alpha-PtO2 (P63mc): theory against experiment

Lattice constant c
- expt.: 8.32 Å (powder)
- calculated, PBE+D3(BJ): 8.442 Å
- calculated, r2SCAN+D3(BJ): 8.308 Å

Lattice constant a
- expt.: 3.1 Å (powder)
- calculated, r2SCAN+D3(BJ): 3.128 Å
- calculated, PBE+D3(BJ): 3.145 Å